Simulation summary

formula  space group  system  experimental value  theory  calculated lowest direct band-gap energy E_dir [eV]
KF  Pm-3m  (110) surface, 13.5 Å film  bulk KF (Fm-3m): optical gap = 9.8 eV (lowest absorption peak)  LDA  4.888